beta-Ti3Au (Pm-3n): calculated and measured properties

Volume. Calculations give 16.46 Å³/atom with r2SCAN, 17.01 Å³/atom with LAK, 16.01 Å³/atom with PBEsol, 16.36 Å³/atom with HSE06, 16.16 Å³/atom with HISS+SOC, 17.11 Å³/atom with RPBE, 15.56 Å³/atom with LDA, 16.44 Å³/atom with PET-OMATPES (a learned potential that was trained on r2SCAN), at its own relaxed structure and not DFT's, 16.06 Å³/atom with vdW-DF-cx, 16.34 Å³/atom with r2SCAN0, 16.53 Å³/atom with PBE0, 16.66 Å³/atom with PBE, 16.04 Å³/atom with vdW-DF-C09 and 16.65 Å³/atom with PET-OMat (a learned potential that was trained on PBE), at its own relaxed structure and not DFT's. Measurements give 16.54 Å³/atom (diffraction).